Computed values

TlGeTe₃ in P2₁/m, monoclinic (at 0.5 GPa) was studied in r2SCAN (remark: doubtful: the cells may differ in a second way, such as a distortion that only some of them made, so their differences needn't come from the stated change), where its volume equals 31 Å³ per atom. CoAu₅In₂Bi₂ in P3m1, trigonal (at 2 GPa) was studied in PET-OMat-S (machine-learned potential), where its volume equals 22 Å³ per atom. Within r2SCAN, Mn₃Au₅ in Cmmm, orthorhombic (at 6 GPa) is found to have a volume of 16 Å³ per atom. W2V2STe7 in P3m1 was studied in r2SCAN+rVV10, where its volume equals 25 Å³ per atom. Within PBEsol, Hf4MoSi3 in I4/mcm (+1.6% biaxial strain in the (110) plane) is found to have a volume of 17 Å³ per atom. Y₄SnSbS₂ in P2/m, monoclinic was studied in r2SCAN, where its volume equals 26 Å³ per atom. PtN2 in Pa-3 (-0.8% biaxial strain in the (001) plane) was studied in HSE06, where its volume equals 9 Å³ per atom. Within PET-OMat-S+D3(BJ) (machine-learned potential), LiVPtCd in F4̄3m, cubic is found to have a volume of 15 Å³ per atom. YTi₂N₃ in I4/mmm, tetragonal ((001) plane strained biaxially by +2%) was studied in r2SCAN, where its volume equals 12 Å³ per atom. Within r2SCAN+rVV10, PbBiTe₃ in P2₁/m, monoclinic is found to have a volume of 34 Å³ per atom. HfWN₂ in P6̄, hexagonal ((101̄0) plane strained biaxially by -1.6%) was studied in PBEsol, where its volume equals 11 Å³ per atom. CaFeOS in Cmc2₁, orthorhombic was studied in r2SCAN, where its volume equals 17 Å³ per atom. In experiments on CaFeOS (P63mc), the volume is 17.29 Å³/atom (293 K, diffraction). Ag₄In in R3̄m, rhombohedral was studied in PBEsol, where its volume equals 18 Å³ per atom. Ag2MgSiO4 in I-4 (at 4 GPa) was studied in WC, where its volume equals 13 Å³ per atom. AgRa2ReO6 in Fm-3m was studied in MS-PBEl, where its volume equals 16 Å³ per atom. Zr2WTi2C5 in R-3m (at 4 GPa) was studied in HSE06, where its volume equals 11 Å³ per atom. 84R-SiC in R3m was studied in LDA, where its volume equals 10 Å³ per atom. Experiment gives it a volume of 10.36 Å³/atom (diffraction). Pd₃Cu₂In₂ in R3̄m, rhombohedral ((0001) plane strained biaxially by -1%) was studied in SevenNet-0 (machine-learned potential), where its volume equals 16 Å³ per atom. Within LAK, NbAg in P4/mmm, tetragonal is found to have a volume of 19 Å³ per atom. Ti₂AlC MAX phase in P6₃/mmc, hexagonal ((101̄0) plane strained biaxially by +4.5%) was studied in SevenNet-l3i5 (machine-learned potential), where its volume equals 15 Å³ per atom. Within HSE06, Mo₃Ru₄Zn in R3̄m, rhombohedral is found to have a volume of 14 Å³ per atom. Within r2SCAN, LaCu₆As₂ in P4/mmm, tetragonal is found to have a volume of 16 Å³ per atom. Pd₄InSn₂Sb in Pmm2, orthorhombic was studied in PBEsol, where its volume equals 19 Å³ per atom. Ti2Cu3 in Cmcm was studied in MACE-MPA-0 (machine-learned potential), where its volume equals 14 Å³ per atom. As measured, Ti2Cu3 (I4/mmm) has a volume of 13.77 Å³/atom (diffraction).